Computed values

We ran r²SCAN on Ag2Ba in P6/mmm (remark: without LO-TO splitting) and found that its top zone-centre optical mode is 127 cm-1. When Al2CoPt2FeMn2 in P-4m2 is calculated with r²SCAN (remark: doubtful: the run may have ended in a false, metastable or unconverged electronic or spin state; without LO-TO splitting), the top zone-centre optical mode is 348 cm-1. We ran PET-OMat-S (machine-learned potential) on Sn6Ag3La2 in I4mm (remark: without LO-TO splitting) and found that its top zone-centre optical mode is 196 cm-1. When OsRbF6 in R-3m is calculated with PET-OMat-S (machine-learned potential) (remark: without LO-TO splitting), the top zone-centre optical mode is 627 cm-1. When Rb2WBr2I4 in I4/mmm is calculated with GGA-PBEsol (remark: without LO-TO splitting), the top zone-centre optical mode is 215 cm-1. When TaW6Al in R-3m is calculated with GGA-PBEsol (remark: without LO-TO splitting), the top zone-centre optical mode is 313 cm-1. When NiW7 in Im-3m is calculated with HSE06 (remark: without LO-TO splitting), the top zone-centre optical mode is 229 cm-1. We ran LDA on Al4Fe5V in P4/mmm (remark: without LO-TO splitting) and found that its top zone-centre optical mode is 398 cm-1. We ran GGA-PBEsol on Pd5PbGe in P4/mmm (remark: without LO-TO splitting) and found that its top zone-centre optical mode is 246 cm-1. When rock-salt sodium chloride in Fm-3m ((110) biaxial strain, ε∥ = +2.25%, ε⊥ = 0) is calculated with GGA-PBEsol (remark: without LO-TO splitting), the top zone-centre optical mode is 154 cm-1. Experiment gives NaCl (Fm-3m) a highest zone-centre phonon of 164 cm⁻¹ (film, far-infrared transmission). When Zn2Ni3Pt3 in Pmmm is calculated with GGA-PBEsol (remark: without LO-TO splitting), the top zone-centre optical mode is 242 cm-1. We ran r²SCAN on Cu7W6 in R-3m (remark: without LO-TO splitting) and found that its top zone-centre optical mode is 365 cm-1. When Y4BiS3 in I4/mmm is calculated with PET-OMat-S (machine-learned potential) (remark: without LO-TO splitting), the top zone-centre optical mode is 318 cm-1. When magnesium boron nitride in P4/mmm is calculated with vdW-DF2 (remark: without LO-TO splitting), the top zone-centre optical mode is 1686 cm-1. We ran SevenNet-0 (machine-learned potential) on Ni5CuFe in Imm2 (remark: without LO-TO splitting) and found that its top zone-centre optical mode is 270 cm-1. We ran GGA-PBEsol on Hf4Ru5Zn in P4/mmm (remark: without LO-TO splitting) and found that its top zone-centre optical mode is 225 cm-1. We ran MACE-MPA-0 (machine-learned potential) on CrNb5HfN7 in I4mm (remark: without LO-TO splitting) and found that its top zone-centre optical mode is 527 cm-1. When uranium(VI) oxide in P6/mmm is calculated with rVV10 (remark: without LO-TO splitting), the top zone-centre optical mode is 617 cm-1. When W3Ta5 in Im-3m is calculated with EAM (force field) (remark: without LO-TO splitting), the top zone-centre optical mode is 194 cm-1. When ordered Cd0.5Hg0.25Zn0.25Te in Pm is calculated with MACE-MPA-0 (machine-learned potential) (remark: without LO-TO splitting), the top zone-centre optical mode is 154 cm-1. When InCoRuV in P4mm is calculated with PET-OMat-S (machine-learned potential) (remark: without LO-TO splitting), the top zone-centre optical mode is 284 cm-1. We ran HSE06 on InIr7 in Fm-3m (remark: without LO-TO splitting) and found that its top zone-centre optical mode is 237 cm-1. We ran PET-OMat-S (machine-learned potential) on GaFeMo in I4mm (remark: without LO-TO splitting) and found that its top zone-centre optical mode is 256 cm-1. When Al2GaP3 in P3m1 is calculated with r²SCAN (remark: without LO-TO splitting), the top zone-centre optical mode is 452 cm-1. When NiIrCoTa in Pmmm is calculated with GGA-PBEsol (remark: without LO-TO splitting), the top zone-centre optical mode is 257 cm-1. We ran GGA-PBEsol on Pd2BaSi2 in P4/nmm (remark: without LO-TO splitting) and found that its top zone-centre optical mode is 279 cm-1. We ran PET-OMAD-S (machine-learned potential) on BaPtSi3 in I4mm (-1.5% biaxial strain in the (001) plane) (remark: without LO-TO splitting) and found that its top zone-centre optical mode is 342 cm-1. We ran GGA-PBEsol on MnK3Cl5 in I4/mcm (remark: without LO-TO splitting) and found that its top zone-centre optical mode is 323 cm-1. We ran LDA on GaCo2Ir2Cr2Si in P-4m2 (remark: without LO-TO splitting) and found that its top zone-centre optical mode is 350 cm-1. When V7NbC8 in P3m1 is calculated with PET-OMat-S (machine-learned potential) (remark: without LO-TO splitting), the top zone-centre optical mode is 783 cm-1. When Ga4CO4 in Cmc21 is calculated with SevenNet-l3i5 (machine-learned potential) (remark: without LO-TO splitting), the top zone-centre optical mode is 693 cm-1. We ran PET-OMat-S (machine-learned potential) on WZrRuN2 in R3m (remark: without LO-TO splitting) and found that its top zone-centre optical mode is 584 cm-1.